NiAgAl2 (space group R-3m) was studied in EAM (force field) (remark: doubtful: it relaxed to a cell whose proportions differ from the given one's by over 8%), where its Voigt–Reuss–Hill shear modulus equals 34.15 GPa, its VRH-averaged elastic modulus E equals 92.36 GPa, its C11 equals 174.4 GPa, its C12 equals 88.32 GPa, its C13 equals 70.47 GPa and its C33 equals 140.0 GPa.
CdZnSSe (space group No. 156) (+3.6% uniaxial strain along [0001]) was studied in WC, where its calculated band gap Eg equals 0.3 eV. Experiment gives Cd0.5Zn0.5S0.5Se0.5 (wurtzite, P63mc) a band gap of 2.45 eV (film, 300 K, optical transmission).
Within r2SCAN, Au2BiScO4 (space group P-3m1) (on the lattice of Au2BiGaO4) is found to have a calculated band gap Eg of 1.2 eV.
Within PBEsol, HgZn₃Te₄ (space group No. 38) (-3% uniaxial strain along [010]) is found to have an average electron effective mass of 0.05 mₑ.
Within TPSS, TaTi₃Si₄ (space group No. 25) (on the lattice of ZrTi3Si4) is found to have a density of states N(E) averaged over approximately EF ± 0.2 eV of 0.623 states/eV per atom.
Ge₃Si₅ (space group No. 38) (+1% biaxial strain in the (100) plane) was studied in Tersoff (force field), where its lowest optical phonon frequency at Γ (imaginary shown as negative) equals 124.3 cm^-1.
ZrVSi₂ (space group No. 47) was studied in PBEsol, where its V/N equals 15 Å3/atom.
CoAgSi₂ (space group No. 31) was studied in PBE, where its density of states N(E) averaged over approximately EF ± 0.2 eV equals 0.402 states/eV per atom.